First-principles data

| Formula | Space group | Case | Theory | Remark | Mean atomic volume [Å^3/atom] | observed |
|---|---|---|---|---|---|---|
| Zn2GaAl3O8 | Cm | - | DFT (PBE) | - | 10.4 | - |
| TiTaWN3 | Pm | - | DFT (r2SCAN) | - | 10.2 | - |
| BiTe | R-3m | (0001) plane strained biaxially by -1% | MACE-MPA-0 (machine-learned potential) | doubtful: it relaxed to a cell whose proportions differ from the given one's by over 8% | 34.3 | unstrained BiTe (P-3m1): volume = 33.89 Å³/atom (diffraction) |
| SnPb3S4 | Cmmm | - | DFT (r2SCAN) | - | 25.9 | - |
| orthorhombic PtSi | - | (001) plane strained biaxially by +3% | DFT (PBE) | - | 15.9 | unstrained PtSi (Pnma): volume = 14.79 Å³/atom (diffraction) |
| Ba2ZrPbO6 | P4/mmm | +0.5% biaxial strain in the (110) plane | vdW-DF-C09 | - | 15.5 | - |
| CuAlTe2 | R3m | - | PET-MAD-S 1.6 (machine-learned potential) | - | 27.5 | - |
| MnZn | Pm-3m | (110) plane strained biaxially by +1% | DFT (r2SCAN) | doubtful | 14.6 | unstrained MnZn (Pm-3m): volume = 14.47 Å³/atom (diffraction) |
| RuTe2 | Pa-3 | at 6 GPa | DFT (PBEsol) | - | 20.7 | RuTe2 (Pa-3) at ambient pressure: volume = 21.75 Å³/atom (diffraction) |
| PtSTe | P3m1 | - | PBE+D3(BJ) | - | 20.1 | - |
| AuGaTe2 | R-3m | at 4 GPa | DFT (PBE) | - | 23.6 | - |
| ordered RuGe0.25Si0.75 | R3 | (0001) plane strained biaxially by -4.5% | DFT (r2SCAN) | - | 12.6 | - |
| Re2Si | I4/mmm | - | DFT (PBEsol) | - | 13.4 | - |
| Ge2SiN4 | Pm | - | DFT (LDA) | - | 11.5 | - |
| ordered Hg0.5Zn0.5S | P63mc | at 3 GPa | Stillinger-Weber (force field) | - | 21.6 | - |
| MoC2 | P6222 | - | DFT (r2SCAN) | - | 8.8 | - |
| LiFeF4 | I41/amd | at 2.5 GPa | SevenNet-0 (machine-learned potential) | not the ground state | 11.1 | - |
| SiO2 | C2/c | under uniaxial strain of +1.5% in the [001] direction | non-SCC DFTB (tight binding) | - | 14.1 | unstrained SiO2 (C2/c): volume = 17.22 Å³/atom (diffraction) |
| Ga2AlN3 | Cmc21 | (001) plane strained biaxially by -1.6% | MACE-MPA-0 (machine-learned potential) | - | 11.1 | - |
| InBNSb | P3m1 | - | DFT (LDA) | - | 16.6 | - |
| ScGaO3 | R3c | - | DFT (PBE) | - | 11.0 | - |
| 2H-SiC | P63mc | (0001) plane strained biaxially by +0.75% | PET-OMat-S (machine-learned potential) | - | 10.6 | unstrained SiC (P63mc): volume = 10.34 Å³/atom (diffraction) |
| Zr2Ta3C5 | C2/m | (001) plane strained biaxially by +2.25% | DFT (PBEsol) | - | 12.0 | - |
| InBP2 | R3m | -2% biaxial strain in the (0001) plane | DFT (LDA) | - | 17.1 | - |
| Ga3AlAsP2Sb | Amm2 | - | GFN1-xTB (tight binding) | - | 23.7 | - |
| MgZn2O3 | Cmc21 | (001) plane strained biaxially by +3% | rigid-ion Morse (force field) | - | 11.6 | - |
| TaPtTe4 | P2/m | - | PBE+D3(BJ) | - | 26.0 | - |
| CuI | P4/nmm | - | PBE+D3(BJ) | - | 25.1 | CuI (F-43m): volume = 29.08 Å³/atom (diffraction) |
| In4PAs2Sb | R3m | -1.5% biaxial strain in the (0001) plane | DFT (PBE) | - | 29.8 | - |
| ordered CdS0.25Se0.25Te0.5 | Pm | - | r2SCAN+rVV10 | - | 24.7 | - |
| ordered Zr0.5Ti0.5Si | Pmn21 | under uniaxial strain of -4.5% in the [010] direction | DFT (PBEsol) | - | 15.6 | - |
| W2Mo3 | C2/m | - | DFT (PBEsol) | - | 15.5 | - |